How well do first-principles methods describe C14H20Cl2N4O4 (P-1)?

Volume
- lab: 10.38 Å³/atom (294 K, diffraction)
- calculated, r²SCAN+rVV10: 9.51 Å³/atom